We ran PBEsol on NaLiTaNbO6 (C2) (+2% biaxial strain in the (100) plane) and found that its theoretical E_gap is 3.79 eV.
We ran GFN1-xTB (tight binding) on SnSi3 (tin silicide) (R3m, #160) ((0001) in-plane biaxial strain of +1.5%) and found that its volume per atom is 24.6 Å³/atom.
We ran MACE-MPA-0 (machine-learned potential) on HfSnSi2O8 (I-4m2, #119) and found that its volume per atom is 11.0 Å³/atom.
We ran PBEsol on hexagonal close-packed tantalum metal and found that its DOS within ~0.2 eV of EF is 1.287 states/eV per atom.
We ran vdW-DF-C09 on In6P5As (P3m1, #156) (remark: doubtful: the gap is so narrow that the bands may be inverted) and found that its CBM effective mass is 0.03 m_0.
When a 2D form of CuO (copper(II) oxide) (in-plane uniaxial ε = -1.2%, ⊥ shortest lattice translation) is calculated with MACE-MPA-0 (machine-learned potential) (remark: doubtful), the strain energy per atom is 1.340 meV/atom and the 2D uniaxial stress σ (positive in tension) is -0.954 N/m.
When MoVS3Se (P3m1, #156) is calculated with r²SCAN+rVV10, the DOS within ~0.2 eV of EF is 0.174 states/eV per atom, the DOS spin polarization near EF is -60.91 % and the largest local magnetic moment (spin contribution) is 0.965 μB.
When Li2CoCl4 (lithium cobalt chloride) (Cmmm, #65) is calculated with LDA, the magnetization M is 0.43 Bohr magnetons per atom. In the lab, Li2CoCl4 (Cmmm) shows a saturation moment per atom of 0.34 μB (powder, in a saturating field, 2.5 K, SQUID magnetisation at 70 kOe).
We ran PBE on SrCd2P2 (strontium cadmium phosphide) (P-3m1, #164) and found that its lowest ω_opt(Γ) (< 0 if imaginary) is 71.49 cm⁻¹.
When NiSi (Pmmn) is calculated with SevenNet-l3i5 (machine-learned potential) (remark: doubtful: it relaxed to a cell whose proportions differ from the given one's by over 8%), the relative energy E_rel (reference: P213 structure) is -26.96 meV/atom.
We ran PBEsol on YScGaN3 (yttrium scandium gallium nitride) (Imm2, #44) ((001) plane strained biaxially by +3%, remaining dimensions unchanged) and found that its mean nearest-neighbour distance is 2.229 Å, its shortest Y–X distance (X in the first shell) is 2.331 Å and its first-shell Y bond distance (max.) is 2.402 Å.
We ran PBE+D3(BJ) on HfMo3S8 (hafnium molybdenum sulfide) (P-6m2, #187) (lattice parameters set to TiMo3S8 values) and found that its mean nearest-neighbour distance is 2.421 Å and its average of the 6 shortest interatomic distances from the Hf site is 2.473 Å.
When a 2D form of GaTe (gallium(II) telluride) (in-plane uniaxial ε = +4%, ⊥ shortest lattice translation) is calculated with HSE06@PBE, the ionization potential (IP) is 5.49 eV.
We ran HSE06@PBE on ferroelectric LN (R3c, #161) (+2% strain along [11-20], no Poisson relaxation) and found that its theoretical E_gap is 5.36 eV. As measured, unstrained LiNbO3 (R3c) has a band gap of 4.0 eV (approximate value).
When SiGe3C4 (P-43m, #215) ((111) in-plane biaxial strain of +3%) is calculated with MACE-MPA-0 (machine-learned potential), the volume per atom is 12.5 Å³/atom.
When Ga2TeS (Fmmm, #69) (at 4 GPa) is calculated with PET-OMat-S (machine-learned potential), the volume per atom is 22.9 Å³/atom.
We ran PBEsol on intermetallic MnFe2Ga (I4/mmm, #139) ((001) in-plane biaxial strain of +2.25%) and found that its DOS within ~0.4 eV of EF is 0.914 states/eV per atom, its largest local magnetic moment (spin contribution) is 2.333 μB and its ⟨σ∥⟩ (tension positive) is 7.376 GPa.
We ran PBE+D3 on Zn2GeSiN4 (P21, #4) ((100) plane strained biaxially by +4.5%, remaining dimensions unchanged) and found that its theoretical direct band gap is 1.979 eV.
We ran PBEsol on intermetallic Fe4Ni (Fmmm, #69) ((001) in-plane biaxial strain of -1%) and found that its lattice parameter a is 2.802 Å, its cell length b is 3.870 Å, its c lattice constant is 19.73 Å, its theoretical density is 8.758 g/cm^3, its mean nearest-neighbour distance is 2.389 Å and its shortest Fe–X distance (X in the first shell) is 2.389 Å.
When gamma-InSe (R3m) (at 4.5 GPa) is calculated with PET-OMAD-S+D3(BJ) (machine-learned potential), the lowest ω_opt(Γ) (< 0 if imaginary) is 49.12 cm⁻¹.
We ran SCAN on BiAlO3 (I4/mcm) (on the lattice of InAlO3) and found that its hole eff. mass (directional harmonic avg.) is 1.044 m_0.
We ran PBE on LuVN2F2 (P-4m2, #115) (lattice parameters set to LuTaN2F2 values) and found that its average of the 4 shortest interatomic distances from the V site is 1.982 Å.
We ran PBEsol on TlAl2CAs (P4mm, #99) ((001) plane strained biaxially by +3%, remaining dimensions unchanged) (remark: doubtful: the gap is so narrow that the bands may be crossed or inverted) and found that its theoretical E_gap is 0.09 eV.
When intermetallic FeCoNi (P3m1, #156) ([0001] axis strained uniaxially by -1.5%) is calculated with r2SCAN, the theoretical E_gap is 0.00 eV.